Calculations on AlInP₂ (space group #122) with GGA-PBEsol yield a calculated least direct gap of 1.57 eV. As measured, Al0.5In0.5P (alloy, F-43m) has a smallest direct gap of 2.69 eV (film, 5 K). With vdW-DF2, we obtain for Mo₃Zn₂O₈ (space group #186) a calculated least direct gap of 1.58 eV. In the lab, Mo3Zn2O8 (P63mc) shows a smallest direct gap of 1.9 eV (single crystal, photoelectrochemical photocurrent spectrum). With HSEsol, we obtain for CaAlSiN3 (space group Cc) a calculated least direct gap of 4.70 eV. In the lab, CaAlSiN3 (orthorhombic, Cmc21) shows a band gap of 4.91 eV. Calculations on chalcopyrite zinc germanium arsenide (r2SCAN-optimized structure) with evGW0 yield a calculated least direct gap of 1.11 eV. In experiments on it, the band gap is 1.15 eV. Calculations on CsSbS₂ (space group #14) with r²SCAN yield a calculated least direct gap of 2.30 eV. With HSE06+D3, we obtain for mullite-type PbAlO₄B a calculated least direct gap of 4.00 eV. With r2SCANh, we obtain for SnCs₂P₂Se₆ (space group #14) (based on the r²SCAN-rVV10 crystal structure) a calculated least direct gap of 2.77 eV. In the lab, it shows a band gap of 2.06 eV (monoclinic). With RPBE, we obtain for manganese aluminate spinel (space group #227) a calculated least direct gap of 2.32 eV. With B3LYP, we obtain for CuDy₂BaO₅ (space group #62) (remark: 4f levels left out) a calculated least direct gap of 3.66 eV. Calculations on BiCuOSe (bismuth copper oxyselenide) (space group #129) (r2SCAN-optimized structure) with HISS yield a calculated least direct gap of 1.58 eV. With r2SCAN0, we obtain for antifluorite lithium selenide a calculated least direct gap of 5.48 eV. Calculations on NbFeSb (niobium iron antimonide) (space group #216) with r2SCANh yield a calculated least direct gap of 2.03 eV. With r2SCAN+D3, we obtain for Fe2Ge3 (space group P-4c2) a calculated least direct gap of 0.63 eV. Calculations on CuSr₂O₂Br₂ (space group #139) with r2SCANh yield a calculated least direct gap of 2.62 eV. With DD-r2SCANH with spin-orbit coupling, we obtain for scheelite YLF (r2SCAN-optimized structure) a calculated least direct gap of 13.65 eV. In experiments on it, the band gap is 10.3 eV (scheelite, single crystal). With r2SCANh, we obtain for monazite samarium phosphate (remark: 4f levels left out) a calculated least direct gap of 7.42 eV. With optB88-vdW, we obtain for perovskite rubidium cobalt fluoride a calculated least direct gap of 0.72 eV. With PBE0, we obtain for alpha-manganese sulfide (r2SCAN-optimized structure) a calculated least direct gap of 4.21 eV. Calculations on NaBaP3O9 (space group P212121) with HSE06+D3 yield a calculated least direct gap of 7.63 eV. Calculations on Hg3Se2Br2 (space group C2/m) with r2SCAN0 yield a calculated least direct gap of 3.51 eV. Experiment gives Hg3Se2Br2 (C2/m) a band gap of 2.22 eV (direct). Calculations on columbite-type nickel niobate with vdW-DF-cx yield a calculated least direct gap of 1.24 eV. Experiment gives NiNb2O6 (Pbcn) a band gap of 2.2 eV (columbite-type orthorhombic). Calculations on rock-salt RbI (space group Fm-3m) with B3LYP yield a calculated least direct gap of 5.01 eV. In the lab, it shows a band gap of 6.1 eV (rocksalt). Calculations on B4C (space group Cm) (on the r2SCAN structure) with CAM-B3LYP yield a calculated least direct gap of 7.06 eV. When B4C (R-3m) is measured, the band gap is 2.09 eV (boron carbide, exact stoichiometry not stated; later revised value). Calculations on Ag₂KSbS₄ (space group #121) (based on the r²SCAN-rVV10 crystal structure) with r2SCANh yield a calculated least direct gap of 1.98 eV.